Simulation summary

[r2SCAN] TaNb3Se8 (space group P2/m), +1.5% uniaxial strain along [100]: average volume per atom = 22.7 Å3/atom
[PET-MAD-S 1.6 (machine-learned potential)] B1 scandium nitride: average volume per atom = 11.2 Å3/atom; vs observed: volume 11.39 Å³/atom (diffraction)
[r2SCAN+rVV10] In4S3Se3 (space group P2/m): E_f = -0.72 eV atom⁻¹
[PBEsol] GaScO3 (space group R-3), under uniaxial strain of -0.75% in the [11-20] direction: average Poisson strain = 0.272 %
[PBE0@PBE] magnesium metasilicate (MgSiO3) (space group R3c), +1.2% (0001) biaxial strain: calculated energy gap = 7.42 eV; vs observed: unstrained MgSiO3 (enstatite, Pbca): band gap 8.8 eV (300 K, normal-incidence specular reflectance)
[rSCAN] SiGe5N8 (space group Pm): calculated Eg (direct) = 3.095 eV
[PET-MAD-S 1.6 (machine-learned potential)] LiAuSe (space group P63/mmc), lattice parameters set to LiAuTe values (remark: without LO-TO splitting): highest optical phonon frequency at Γ = 170 cm-1
[r2SCAN] TeI, sheet: ionization potential = 5.61 eV
[SevenNet-0 (machine-learned potential)] WGeSiO6 (space group P2) (remark: without LO-TO splitting): highest optical phonon frequency at Γ = 1033 cm-1
[PBE+D3(BJ)] Nb2W2S7Se (space group P3m1): average volume per atom = 18.3 Å3/atom
[r2SCAN] LaFeAl2O6 (space group P4/mmm): maximum local spin moment = 3.944 Bohr magnetons
[PBEsol] GaYO3 (space group P3m1): mass density = 5.556 g cm⁻³, average distance from each atom to its closest neighbor = 1.998 Å, unit-cell parameter a = 3.383 Å, lattice parameter c = 6.232 Å, average Ga-site bond length (7 nearest neighbors) = 2.370 Å
[PBEsol] Sn6SiO8 (space group P63mc): average volume per atom = 17.9 Å3/atom; vs observed: volume 18.77 Å³/atom (diffraction)
[rigid-ion Morse (force field)] MgZnO2 (space group R-3m), under uniaxial strain of -0.8% in the [1-100] direction: average volume per atom = 9.2 Å3/atom
[PBEsol] Mg2Cd3O5 (space group Imm2): electron effective mass = 0.16 m_0
[PBEsol] BaSnTi2O6 (space group P4/mmm): E_f = -2.76 eV atom⁻¹
[PW91] FeCo2Au4 (space group R-3m): average DOS within approximately ±0.2 eV of the Fermi level = 1.030 states/eV per atom, degree of spin polarisation around EF = -72.00 %, maximum local spin moment = 2.818 Bohr magnetons
[PBEsol] CeAgCuGe2 (space group I-4m2): net magnetic moment μ = 0.15 Bohr magnetons per atom
[PBE] SnGeO4 (space group Cmmm), under 7.5 GPa (remark: without LO-TO splitting): highest optical phonon frequency at Γ = 802 cm-1
[AM05] face-centered cubic platinum, under 15 GPa: average volume per atom = 14.3 Å3/atom; vs observed: Pt (Fm-3m) at ambient pressure: volume 15.09 Å³/atom (diffraction)
[optB86b-vdW] rutile titanium dioxide (space group P42/mnm) (remark: without LO-TO splitting): highest optical phonon frequency at Γ = 793 cm-1; vs observed: highest zone-centre phonon 826 cm⁻¹ (rutile, single crystal, B2g mode)
[PBEsol] Mn3Ag2Cu5 (space group P4/mmm), -0.8% (001) biaxial strain: net magnetic moment μ = 1.09 Bohr magnetons per atom
[PBE] PZT 50/50 (Pb2ZrTiO6) (space group Amm2) (remark: doubtful): electron effective mass = 0.52 m_0
[PET-OMat-S (machine-learned potential)] TiVCN (space group P3m1): polycrystalline shear modulus in the Voigt-Reuss-Hill approximation = 164.9 GPa, Hill Young's modulus EH = 412.2 GPa, elastic stiffness coefficient c11 = 508.6 GPa, elastic stiffness coefficient c12 = 151.2 GPa, elastic stiffness coefficient c13 = 108.5 GPa, elastic stiffness coefficient c33 = 737.1 GPa